{"formula": "PdIr", "sg": "R-3m", "case": "-1.2% biaxial strain in the (0001) plane", "xc": "PBEsol", "density of states N(E) averaged over approximately EF ± 0.2 eV [states/eV per atom]": 1.267, "⟨vF⟩ [10⁵ m/s]": 4.028, "strain energy [meV atom⁻¹]": 8.075, "mean in-plane stress (negative in compression) [GPa]": -7.641}
{"formula": "ordered In0.5Al0.5N", "sg": "P-4m2", "case": "on the lattice of GaAlN2", "xc": "PBEsol", "bulk modulus [GPa]": 306}
{"formula": "LaYAl2S6", "sg": "R32", "case": "-1.2% biaxial strain in the (0001) plane", "xc": "CHGNet 0.3.0 (machine-learned potential)", "average volume per atom [Å³ per atom]": 20}
{"formula": "BiI", "sg": "Pm-3m", "xc": "PBE", "remark": "doubtful", "density of states N(E) averaged over approximately EF ± 0.2 eV [states/eV per atom]": 0.809}
{"formula": "InGaAlN3", "sg": "P3m1", "xc": "SevenNet-l3i5 (machine-learned potential)", "remark": "without LO-TO splitting", "ω_max(Γ) [1/cm]": 762}
{"formula": "A15 Nb3Al", "case": "+1% uniaxial strain along [110]", "xc": "LDA", "remark": "doubtful: the cells may differ in a second way, such as a distortion that only some of them made, so their differences needn't come from the stated change", "density of states N(E) averaged over approximately EF ± 0.2 eV [states/eV per atom]": 1.442}
{"formula": "Fe7O8", "sg": "R-3m", "xc": "PBEsol", "total magnetic moment per atom [μ_B/atom]": 0.3}
{"formula": "Ba2MnMoO6", "sg": "Fm-3m", "xc": "PBE+U", "maximum spin magnetic moment on a single atom [Bohr magnetons]": 4.363, "experiment": "ordered moment 4.04 μB (cubic rock-salt-ordered double perovskite, powder, for Mn, neutron diffraction)"}
{"formula": "Sr3Nb2O8", "sg": "R-3m", "xc": "PET-MAD-S 1.6 (machine-learned potential)", "lowest q = 0 optical phonon frequency ν_opt (minus sign if imaginary) [1/cm]": -98.53}
{"formula": "Pb3SSe2", "sg": "Immm", "xc": "TPSS", "remark": "doubtful: it includes the strain energy of another functional's geometry", "ΔEf [eV/atom]": -0.6}
{"formula": "ordered Zr0.75Hf0.25O2", "sg": "I-42m", "xc": "SevenNet-l3i5 (machine-learned potential)", "average volume per atom [Å³ per atom]": 12}
{"formula": "orthorhombic FeSe", "sg": "Cmme", "case": "+1.5% biaxial strain in the (001) plane, other dimensions held", "xc": "HSE06", "maximum spin magnetic moment on a single atom [Bohr magnetons]": 3.207}